cubic CaZrO3 [Pm-3m] was studied in PET-OMat (a learned potential that was trained on PBE), at its own relaxed structure and not DFT's, where its volume equals 14.2 Å^3/atom. As measured, it has a volume of 12.99 Å³/atom (diffraction).

Within B3LYP, shandite-type Sn2Co3S2 is found to have a formation enthalpy of -0.22 eV atom⁻¹.

Within vdW-DF3-opt2, tetragonal WSi2 [I4/mmm] is found to have a stiffness matrix element C33 of 534 GPa, a stiffness matrix element C44 of 200 GPa and a stiffness matrix element C66 of 204 GPa. Measurements on it find a C33 of 552.3 GPa, a C44 of 211.6 GPa and a C66 of 217.5 GPa.

Within vdW-DF-cx, MnEuO3 [Pnma] is found to have a volume of 10.9 Å^3/atom. In experiments on it, the volume is 11.67 Å³/atom (diffraction).

Within revTPSS, Ti2CS MAX phase is found to have a longitudinal elastic wave velocity of 8.97 km s⁻¹, a shear-wave speed of 5.51 km s⁻¹ and a characteristic Debye temperature Θ of 781 K. Measurements on it find a longitudinal speed of sound of 8200 m/s (polycrystal), a transverse speed of sound of 5.2 km/s (hexagonal 211 MAX phase, ceramic, 300 K, ultrasonic echo-pulse) and a Debye temperature of 611 K (211 MAX phase, calorimetric).

Within AM05, rock salt NaBr [Fm-3m] is found to have a νTO(Γ) of 122 cm^-1. In experiments on it, the zone-centre TO phonon is 134 cm⁻¹ (infrared reflectivity oscillator fit).

AlI3 [P21/c] was studied in vdW-DF2, where its volume equals 45.5 Å^3/atom. Experimentally, it has a volume of 41.17 Å³/atom (diffraction).

Within rVV10, δ-VN is found to have a bulk modulus B of 275 GPa. In experiments on VN (Fm-3m), the bulk modulus is 268 GPa (single crystal, film, Voigt-Reuss-Hill average of measured single-crystal elastic constants).

CeTl2P2S7 [P2_1/c] was studied in rev-vdW-DF2, where its calculated lowest direct bandgap equals 0.17 eV.

Within PBE0, SnTi2C MAX phase is found to have an a of 3.136 Å and a lattice parameter c of 13.760 Å. In experiments on it, a = 3.164, c = 13.69 Å (211 MAX phase, hexagonal, powder, 300 K, synchrotron XRD).

Within DFT-LDA, rock salt MgS is found to have an a of 5.129 Å. In the lab, it shows a = 5.2 Å (298 K, X-ray powder diffraction).

aragonite-type SrCO3 was studied in DFT (r2SCAN), where its effective isotropic shear modulus μ equals 33.1 GPa, its E (polycrystalline average) equals 84.9 GPa, its orientation-averaged Poisson's ratio equals 0.283, its stiffness matrix element C11 equals 77.2 GPa, its stiffness matrix element C12 equals 34.6 GPa and its stiffness matrix element C13 equals 45.2 GPa. In the lab, it shows a shear modulus of 31 GPa (Brillouin scattering).

Within revPBE+D3, NaCaB5O6(OH)6·5H2O [P-1] is found to have a formation enthalpy of -1.59 eV atom⁻¹.

Within r2SCAN-L, B2 CsCl is found to have a volume of 34.9 Å^3/atom. As measured, it has a volume of 34.84 Å³/atom (diffraction).

phenakite-type BeLi2F4 was studied in revPBE, where its formation enthalpy equals -3.03 eV atom⁻¹. Measurements on it find a formation enthalpy of -2274 kJ/mol (298 K).

Within hybrid DFT (HSE06), CdTbCsSe3 [Cmcm] (geometry from r2SCAN plus rVV10 nonlocal correlation) (remark: 4f levels left out) is found to have a calculated lowest direct bandgap of 3.10 eV. As measured, CdTbCsSe3 (Cmcm) has a band gap of 2.6 eV (single crystal, (001) face).